Calculations on N-site C (next to 3 In and 3 Sc) in ordered Sc₀.₇₅In₀.₂₅N (R3̄m, No. 166) (with 25% carbon) with r2SCAN meta-GGA (remark: doubtful: the moment doesn't fit the electron count, so bands are partly filled on this k-mesh) yield a total spin magnetic moment of the cell of 0.784 Bohr magnetons and a largest single-site spin moment (m_max) of 0.367 Bohr magnetons.
With DFT (PBEsol), we obtain for CoNiSi₄ (112̄0) (R3̄m, No. 166) (7.6 Å thick layer) (remark: doubtful) a DOS near E_F (about ±0.2 eV) of 0.406 states/eV per atom.
With r2SCAN meta-GGA, we obtain for the (111) surface of diamond cubic Si (Fd-3m) (9.4 Å film, hydrogen-capped) an EA of 3.61 eV.
With HSEsol, we obtain for the (11-20) surface of SnSi3 (R3m) (12.2 Å film, hydrogen-capped) a VBM depth below vacuum of 4.87 eV.
With DFT (PBEsol), we obtain for NbWMo (010) (Fmm2, No. 42) (6.8 Å thick layer) a DOS near E_F (about ±0.2 eV) of 1.021 states/eV per atom.
Calculations on TaNb₅N₆ (101̄0) (P6̄2m, No. 189) (4.4 Å thick layer) with RPBE yield an electron work function of 3.23 eV.
With HSE06 hybrid DFT, we obtain for Ca2PbTiO6 (I4/m) a calculated energy band gap of 3.01 eV.
Calculations on neutral interstitial H in Si₃Ge₂Sn (P3m1, No. 156) (24-atom supercell, +1% in-plane biaxial strain, (0001)-oriented in the ordered crystal's frame, pure-element reservoirs) with r2SCAN meta-GGA (remark: doubtful: it includes the strain energy of another functional's geometry) yield an E_form of 1.42 eV.
With GLLB-SC, we obtain for Sn2BiSb3Te8 (Cm) a harmonic average of the effective mass of holes over crystal directions of 0.067 m₀.
With DFT (PBE), we obtain for a neutral C monovacancy (site 4 of 5) in ordered Sn₀.₂Si₀.₈C (P3m1, No. 156) (supercell of 30 atoms) an average displacement of first-nearest-neighbor atoms away from the defect site of -0.018 Å and a maximum host-atom displacement Δr_max of 0.184 Å.
With MACE-MPA-0+D3(BJ) (machine-learned potential), we obtain for a two-dimensional structure of BiSb₃Se₂Te₄ (Cm, No. 8) (thickness 1 layer) a cleaving energy of 0.44 J m-2.
With DFT (PBEsol), we obtain for Ti-site La in half-Heusler titanium nickel tin (substituted fraction x = 1/8) a substitutional energy of 1.18 eV.
Calculations on Ti-site Nb in ordered Hf₀.₅Ti₀.₅O₂ (I4̄m2, No. 119) (substituted fraction x = 1/5) with HSE06 hybrid DFT yield a calculated largest energy gap near the Fermi level of 3.505 eV and a calculated energy separation between the highest filled and lowest empty states of 0.000 eV. In experiments on Hf0.5Ti0.5O2 (orthorhombic, Pbcn), the optical gap is 3.42 eV (nanostructure, nanocrystalline sputtered film, allowed indirect transition, optical transmission).
Calculations on zinc-blende cadmium telluride (110) (F4̄3m, No. 216) (7.0 Å thick layer) with DFT (PBE) yield a surface energy per unit area of 0.23 J m-2.
With DFT (PBE), we obtain for NaBiSe₂ (R3m, No. 160) a calculated min. direct gap of 1.592 eV.
With DFT (PBEsol), we obtain for t-tellurium (0001) (9.9 Å thick layer) an electron work function of 4.51 eV. When Te (A8, P3121) is measured, the work function is 4.76 eV (photoelectric).
With PET-OMAD-S (machine-learned potential), we obtain for Mg3ZnTeSe3 (Imma) a K_0 of 59 GPa.
Calculations on the (110) surface of SnHfO4 (I41md) (4.8 Å film) with PET-OMat-S (machine-learned potential) yield a surface energy per unit area of 1.15 J m-2.
Calculations on a slab cut parallel to the (100) plane of MgSn (slab thickness of about 11 Å, indexed in the ordered cell, Mg atoms nearest the surface replaced with Ca) with DFT-LDA yield a mean nearest-neighbour distance of 2.922 Å, a geometric thickness (center to center of the outermost atoms) of 9.161 Å and a nearest-neighbour distance from a substitution site to the rest of the slab of 3.071 Å.
With DFT (PBE), we obtain for a neutral B vacancy (site 2 of 2) in FeNiB2 (P21/m) (32-atom cell, from the pure elements) (remark: doubtful: it includes the strain energy of another functional's geometry) an E_form of 1.08 eV.
With DFT (PBEsol), we obtain for Ni-site Cu (site 1 of 3) in Fe₃PdPt₃Ni₅ (Pmmm, No. 47) (with 20% copper) a length of lattice vector a of 3.672 Å, a unit-cell parameter b of 3.737 Å, a lattice constant c of 10.85 Å, an average bond length at the dopant site (12 nearest neighbors) of 2.561 Å and a relative change in mean atomic volume of 0.681 %.
With DFT (PBE), we obtain for TiTa₂NbC₄ (R3m, No. 160) a DOS near E_F (about ±0.4 eV) of 0.325 states/eV per atom.
With HSE06@PBE, we obtain for the (110) surface of Na2BrF (P4/mmm) (14.0 Å film) a VBM depth below vacuum of 7.76 eV.
Calculations on tetragonal YOF (P4/nmm) with HSE06@PBE yield a calculated min. direct gap of 6.909 eV. Experimentally, YOF (R-3m) has a band gap of 7.2 eV (powder).
Calculations on SnSSe (P21/m) with r2SCAN+D3(BJ) yield a volume of 24.7 Å³ per atom.
With HSEsol, we obtain for tetragonal rutile stannic oxide (001) (6.5 Å thick layer) a VBM depth below vacuum of 8.27 eV. In experiments on SnO2 (P42/mnm), the ionisation energy is 8.6 eV.
Calculations on Fe₃Ni₂ (R3̄m, No. 166) with MACE-MPA-0 (machine-learned potential) yield a VRH shear modulus G of 51.34 GPa, an E_VRH of 140.3 GPa, an elastic stiffness coefficient c11 of 310.9 GPa, an elastic stiffness coefficient c12 of 142.5 GPa, an elastic stiffness coefficient c13 of 83.46 GPa and an elastic stiffness coefficient c33 of 337.1 GPa. Measurements on Fe0.60Ni0.40 (alloy, Fm-3m) find a shear modulus of 72 GPa (paramagnetic-state modulus).
With r2SCAN meta-GGA, we obtain for MgBe₂As₂ (112̄0) (P3̄m1, No. 164) (15.1 Å thick layer) a VBM depth below vacuum of 4.62 eV.
With SevenNet-0 (machine-learned potential), we obtain for the (010) surface of Pb3Se2Te (P21/m) (4.4 Å film) a surface energy per unit area of 0.15 J m-2.
With DFT (PBE), we obtain for Si-site B (site 2 of 2) in GeSi₂N₄ (Cc, No. 9) (substituted fraction x = 1/8) a total spin magnetic moment of the cell of 1 Bohr magnetons and a largest single-site spin moment (m_max) of 0.140 Bohr magnetons.
With revPBE, we obtain for RhPt (110) (P4/mmm, No. 123) (3.8 Å thick layer) a DOS near E_F (about ±0.2 eV) of 1.778 states/eV per atom.
Calculations on neutral interstitial Cu in ordered Hf₀.₇₅Zr₀.₂₅O₂ (Pmm2, No. 25) (24 atoms per supercell, pure elements as reference) with MACE-MPA-0 (machine-learned potential) yield an E_form of 4.43 eV.